Computed values

Experiment gives WS2 (R3m) an electron affinity of 3.62 eV (film, 1 layer, inverse photoemission with UPS). When a two-dimensional crystal of 2H-WS$_2$ (number of layers: 2) is calculated with DFT-PBEsol, the electron affinity χ is 3.98 eV.
When the (010) surface of SnSi5 in Imm2 (5.9 Å film, hydrogen-capped) is calculated with DFT-PBEsol, the electron affinity χ is 3.30 eV.
We ran DFT-PBEsol on the zinc blende InBi(110) surface (9.5-Å-thick slab) and found that its electron affinity χ is 3.93 eV.
When a two-dimensional crystal of WMoO$_6$ in #6 (1-layer-thick film) is calculated with rev-vdW-DF2 (remark: doubtful), the electron affinity χ is 7.84 eV.
When the Al$_2$BAs$_3$(11-20) surface in #156 (5.8-Å-thick slab) is calculated with DFT-PBE, the electron affinity χ is 4.37 eV.
When a two-dimensional crystal of α-As$_2$Se$_3$ (number of layers: 3) is calculated with r²SCAN+D3(BJ), the electron affinity χ is 3.80 eV.
As measured, the (110) surface of GaP (F-43m) has an electron affinity of 3.74 eV ((110) face, photoemission ionisation energy less the band gap). We ran HSE06@PBE on the GaP(110) surface (13.6-Å-thick slab) and found that its electron affinity χ is 4.10 eV.
When a two-dimensional crystal of In$_2$SeS in #12 (number of layers: 2) is calculated with LAK, the electron affinity χ is 3.65 eV.
We ran DFT-PBEsol on the MgSn$_2$O$_3$(010) surface in #11 (8.0-Å-thick slab) and found that its electron affinity χ is 3.22 eV.
We ran SCAN on the Cd$_2$HgS$_2$Te(11-20) surface in #156 (6.4-Å-thick slab) and found that its electron affinity χ is 4.29 eV.
When the (11-20) surface of wurtzite SiGe in P63mc (9.8 Å film, hydrogen-capped) is calculated with DFT-PBEsol, the electron affinity χ is 3.33 eV.
We ran PBEsol+D3(BJ) on the epsilon-In$_2$S$_3$(0001) surface (8.9-Å-thick slab) and found that its electron affinity χ is 5.14 eV.
When the 4H-SiC(10-10) surface in #186 (8.0 Å layer with hydrogen surface passivation) is calculated with HSE06@PBE, the electron affinity χ is 1.87 eV.
When the (001) surface of gamma-SnF2 in P41212 (8.2 Å film) is calculated with HSE06@PBE, the electron affinity χ is 1.85 eV.
When the (110) surface of TlAs in F-43m (6.7 Å film) is calculated with DFT-PBE, the electron affinity χ is 4.44 eV.
We ran DFT-PBEsol on a two-dimensional crystal of InS in #194 (number of layers: 4) and found that its electron affinity χ is 4.89 eV.